Y2ZrCu6 [P6/mmm] | r²SCAN+D3(BJ)-ATM+SOC | volume: 16.9 Å³ per atom
monoclinic LaO4W [C2/c], biaxially strained by +1% in the (010) plane | SevenNet-0 (machine-learned potential) | energy relative to the unstrained cell: 1.759 meV/atom | mean in-plane stress, positive in tension: 1.958 GPa
PtFe4Ni3 [C2] | DFT-PBEsol | volume: 11.5 Å³ per atom
cubic CaVO3 [Pm-3m], on the lattice of SrVO3 | DFT-r2SCAN | net magnetic moment: 0.20 μB per atom
rock-salt ClNa, +2.25% biaxial strain in (110), no Poisson relaxation | HSE06@PBE | calculated smallest direct gap: 6.236 eV [lab value: unstrained ClNa (rock salt, Fm-3m): band gap 8.75 eV (mostly low-temperature values)]
rhombohedral BiSe3Sn [R-3], biaxially strained by -1.6% in the (0001) plane | HSE06+D3 | lattice constant a: 6.911 Å | lattice constant c: 21.30 Å | density: 6.383 g/cm³ | mean distance to the nearest neighbour: 2.618 Å | shortest distance from Bi to its first shell of neighbours: 2.939 Å | longest distance from Bi to its first shell of neighbours: 2.989 Å
Mg3Y3PtCuAl [P-6] | DFT-HSE06 (remark: doubtful) | density of states within about 0.2 eV of the Fermi level: 0.565 states/eV per atom
orthorhombic ordered Cd0.5Zn0.5Se0.875Te0.125 [Pmm2], [001]–[100] shear strain: +1.5% | PET-OMat-S (machine-learned potential) | energy relative to the unstrained cell: 0.491 meV/atom | shear stress: 0.394 GPa
cubic HfO4Si [F-43m] | QSGW | calculated band gap: 8.84 eV [lab value: HfO4Si (amorphous): band gap 6.0 eV]
monoclinic Co6Pd [C2/m] | PET-OMat-S (machine-learned potential) | lowest optical phonon at the zone centre (negative if imaginary): 108.7 cm⁻¹
orthorhombic BeCuHgS3 [Imm2] | PET-OMat-S (machine-learned potential) | formation energy: -0.38 eV per atom
Mo2Co3Al [P4/mmm] | RPA@r²SCAN | formation energy: -0.10 eV per atom
monoclinic ordered In0.625Ga0.375P0.5As0.5 [Cm] | DFT-HSE06 | lattice constant a: 13.56 Å | lattice constant b: 8.200 Å | lattice constant c: 9.851 Å | density: 5.042 g/cm³ | mean distance to the nearest neighbour: 2.469 Å | β of the conventional cell: 133.5 °
rhombohedral BaSiZn2 [R3m] | HISS | calculated band gap: 0.00 eV
hexagonal AsAuHf4O2 [P-6m2] | DFT-r2SCAN | volume: 15.6 Å³ per atom
AgCuIn2S4 [Ama2] | DFT-r2SCAN | density: 4.819 g/cm³ | mean distance to the nearest neighbour: 2.394 Å | lattice constant a: 8.023 Å | lattice constant b: 8.021 Å | lattice constant c: 11.34 Å
tetragonal Cd2CuGaTe4 [I-42m] | HSE03 | calculated smallest direct gap: 1.115 eV
monoclinic C2H4P4 [Cc], under 1.5 GPa | rVV10 (remark: without LO-TO splitting) | highest zone-center phonon frequency: 3014 cm⁻¹
calcite-type GaBO3 [R-3c] | RS-DDH | onset of strong absorption (10 per μm): 8.829 eV | reflectance at 589 nm: 7.157 % | refractive index at 589 nm: 1.730 | extinction coefficient at 589 nm: 0.000 | refractive index at 193 nm: 1.892 | extinction coefficient at 193 nm: 0.000
tetragonal Ag2KO4P [I-42m] | DFT-HSE06 (remark: doubtful: it includes the strain energy of another functional's geometry) | formation energy: -1.59 eV per atom
double perovskite Ba2NbO6Y, biaxially strained by +1.6% in the (001) plane | HSE06@PBE | calculated band gap: 4.77 eV [lab value: unstrained Ba2NbO6Y (Fm-3m): band gap 3.8 eV (powder, diffuse reflectance)]
orthorhombic Ga2O2SnTi5 [Amm2] | MACE-MPA-0 (machine-learned potential) (remark: doubtful: the cell is unstable against strain in DFT) | shear modulus (Hill average): 32.01 GPa | Young's modulus (Hill average): 88.50 GPa | Poisson's ratio (Hill average): 0.382 | longitudinal speed of sound in a polycrystal: 5.301 km/s | transverse speed of sound in a polycrystal: 2.314 km/s | elastic Debye temperature: 317.6 K
Zr2Ru3Ni [R-3m] | BEEF-vdW | volume: 16.1 Å³ per atom
tetragonal FSSm [P4/nmm], under 12 GPa | mTASK | calculated band gap: 0.00 eV [lab value: FSSm (P4/nmm) at ambient pressure: band gap 2.53 eV (optical absorption edge)]